Calculated properties

crystal & space group & system & experimental value & method & result \\
\hline
Sr2ScNbO6 & P4/mmm & - & - & MACE-MPA-0 (machine-learned potential) & formation energy -3.2 eV/atom \\
ScAlCO & R$\bar{3}$m & - & volume 11.55 Å³/atom (293 K, diffraction) & PBEsol & average volume per atom 12 Å³/atom \\
Ta6GeSi & Pm-3 & +2% biaxial strain in the (001) plane, other dimensions held & - & r2SCAN & calculated bandgap 0.0 eV \\
SnMoS$_4$ & Cm & - & - & r²SCAN+rVV10 & DOS within ~0.2 eV of E$_F$ 0.291 states/eV per atom \\